Compound  Symmetry  Functional  Remark  E_f [eV/atom]  expt.
Al₆Hf₂Y  P6/mmm, No. 191  MACE-MPA-0 (machine-learned potential)  -  -0.38  -
ScY₂ZnN  P4/mmm, No. 123  vdW-DF2  -  -0.90  -
ilmenite SnCdO₃  -  PBEsol+D3(BJ)  doubtful: it includes the strain energy of another functional's geometry  -1.58  -
Ga₅InB₂As₈  R3m, No. 160  LDA  doubtful: it includes the strain energy of another functional's geometry  -0.06  -
BiNiSc₂  Amm2, No. 38  r2SCAN+rVV10  -  -0.52  -
Ga₂SeS  P2/m, No. 10  r2SCAN+D3(BJ)  -  -0.75  -
Pd₃Sc₂Y  P4/mmm, No. 123  r2SCAN-L  doubtful: it includes the strain energy of another functional's geometry  -0.84  -
Pb₅C₄Ge  I4̄m2, No. 119  AM05  -  1.34  -
GaIr  Pnma, No. 62  LDA  doubtful: it includes the strain energy of another functional's geometry  -0.26  GaIr (Pm-3m): formation enthalpy = -86.6 kJ/mol (298 K, direct synthesis calorimetry)
RhZrLiGe  F4̄3m, No. 216  RPA@r2SCAN  -  -0.78  -
Zn3SSe2  I-4m2  GGA-PBEsol  -  -0.71  -
La2YAlN  P4/mmm  vdW-DF-cx  -  -0.94  -
Na2BaO2  P-3m1  HSE  -  -1.78  -
Nb4Mo  I4/m  PET-OMAD-S (machine-learned potential)  -  -0.06  -
La2Rh3Ge  R-3m  vdW-DF2  -  -0.79  -
triclinic CaGe₂O₅  -  r2SCAN+D3(BJ)  doubtful: it includes the strain energy of another functional's geometry  -2.33  -